Calculated properties

* BaIn4, (100) film, about 7 Å thick: DFT (PBEsol) unit-cell edge length a 4.945 Å, unit-cell edge length b 12.01 Å, mean NN distance 3.112 Å, vertical height h between the lowest and highest atoms 5.378 Å
* B35 FeGe: DFT (PBE) unit-cell edge length a 4.961 Å, lattice constant c 4.044 Å; vs expt.: a = 5.002, c = 4.055 Å